Simulation summary

[revTPSS] B₂PSb in R3m, No. 160: theoretical smallest valence-to-conduction band gap at the same k-point = 1.520 eV
[vdW-DF3-opt1] HfZr₂B₂ in C2/m, No. 12: mean atomic volume = 17 Å3/atom
[PBEsol] CsLiTeO4 in F-43m: νH = 0.354, longitudinal sound velocity vl (polycrystalline) = 3.597 km s⁻¹, shear sound speed (polycrystalline) = 1.708 km s⁻¹, θD from elastic constants = 203.8 K
[SevenNet-0 (machine-learned potential)] CoNiGeSi in Pmc2₁, No. 26: E_form = -0.4 eV atom⁻¹
[TM] Ca₂MgSnN in P4/mmm, No. 123: E_form = -0.8 eV atom⁻¹
[HISS] NiAl3 in Pmmm: near-Fermi-level density of states (DOS, window half-width ≈ 0.2 eV) = 0.317 states/eV per atom
[PET-OMat-S (machine-learned potential)] CaZrIr₂Al in I4̄m2, No. 119: mean atomic volume = 20 Å3/atom
[HSE06] ilmenite-type ZnGeO₃ in R3̄, No. 148: theoretical smallest valence-to-conduction band gap at the same k-point = 4.611 eV
[HSE06+D3] InS in P6₃/mmc, No. 194: theoretical smallest valence-to-conduction band gap at the same k-point = 1.776 eV [measured: InS (orthorhombic, Pnnm): smallest direct gap 2.58 eV (single crystal, 10 K, optical absorption)]
[HSE06+D3(BJ)] TaS2 in R-3m, -2.4% biaxial strain in the (0001) plane, other dimensions held (remark: without LO-TO splitting): highest Γ-point phonon frequency = 417 cm⁻¹ [measured: unstrained TaS2 (2H, P63/mmc): highest zone-centre phonon 404 cm⁻¹ (single crystal, 300 K, Raman spectroscopy)]
[LAK] HfRuC in P6̄2m, No. 189: near-Fermi-level density of states (DOS, window half-width ≈ 0.2 eV) = 0.469 states/eV per atom
[LDA] W₂ZnO₄ in Fd3̄m, No. 227: mean atomic volume = 11 Å3/atom
[HSE06] CaV₂O₆ in C2/m, No. 12, (001) biaxial strain, ε = -3%: theoretical smallest valence-to-conduction band gap at the same k-point = 4.600 eV
[r2SCAN] Cu5NiSn2 in I4/mmm: near-Fermi-level density of states (DOS, window half-width ≈ 0.4 eV) = 0.362 states/eV per atom, max. Γ phonon freq. (computed cell) = 231.0 cm⁻¹
[r2SCAN] LiLuC₂O₆ in R3̄, No. 148, uniaxially strained by +1.6% along [0001]: total energy per atom referenced to zero strain = 0.696 meV/atom, uniaxial stress σ (positive in tension) = 1.337 GPa
[MACE-MPA-0 (machine-learned potential)] Ag2ZnSiTe4 in I-42m: wavenumber of the lowest-lying optical phonon at the Brillouin zone centre (negative if imaginary) = 37.57 cm⁻¹
[PET-OMAD-S (machine-learned potential)] ordered Sn₀.₅Ge₀.₂₅Si₀.₂₅ in P4̄m2, No. 115, -1.5% biaxial (001) strain at constant perpendicular cell length: total energy per atom referenced to zero strain = 4.789 meV/atom, average of the two in-plane principal stresses (tension taken as positive) = -1.897 GPa
[HSE06] V₈NiPd₂Pt in C2/m, No. 12: near-Fermi-level density of states (DOS, window half-width ≈ 0.4 eV) = 0.745 states/eV per atom, max. Γ phonon freq. (computed cell) = 319.8 cm⁻¹
[PBEsol] MgPb₃O₄ in P4̄3m, No. 215: mean atomic volume = 19 Å3/atom
[PBEsol] Fe₃Al₂Sn in P3̄m1, No. 164: wavenumber of the lowest-lying optical phonon at the Brillouin zone centre (negative if imaginary) = 158.4 cm⁻¹
[PBEsol] CoGa₂ in P4/mmm, No. 123: θD from elastic constants = 418.1 K
[HSE06] SrYPb₄ in I4̄m2, No. 119: mean atomic volume = 33 Å3/atom
[PBEsol] VCr₃ in Immm, No. 71: E_form = -0.1 eV atom⁻¹
[BEEF-vdW] MgHg₂ZnTe₂S₂ in Fmm2, No. 42: θD from elastic constants = 163.8 K
[PET-OMat-S (machine-learned potential)] FeNiPd₂P₂ in P4̄m2, No. 115: max. Γ phonon freq. (computed cell) = 432.3 cm⁻¹
[MACE-MPA-0 (machine-learned potential)] CaH₄O₂BrCl in Cm, No. 8, lattice fixed to that of SrH₄O₂BrCl (remark: without LO-TO splitting): highest Γ-point phonon frequency = 3515 cm⁻¹
[PBEsol] ordered In₀.₇₅Ga₀.₂₅S in Pm, No. 6: electron effective mass = 0.26 m0
[HSE12s] ScAlIn in F4̄3m, No. 216 (remark: without LO-TO splitting): highest Γ-point phonon frequency = 301 cm⁻¹
[PBEsol+DMFT] Ni3In in Pm-3m: max. long-lived d moment (PM state) = 0.199 μB, max. d-shell μ_inst = 1.000 μB, quasiparticle mass enhancement = 1.908
[PBEsol] Hf₂Zr₂P in P3̄m1, No. 164: C33 = 195.8 GPa, C44 = 42.75 GPa, νH = 0.362, longitudinal sound velocity vl (polycrystalline) = 4.111 km s⁻¹, shear sound speed (polycrystalline) = 1.911 km s⁻¹, θD from elastic constants = 233.1 K
[r2SCAN] Ba₃FeBi₂O₉ in P3̄m1, No. 164, [112̄0]–[11̄00] shear strain: +6.75%: wavenumber of the lowest-lying optical phonon at the Brillouin zone centre (negative if imaginary) = 62.21 cm⁻¹
[HSE06] Mo₂PtNi in P4/mmm, No. 123: theoretical E_gap = 0.0 eV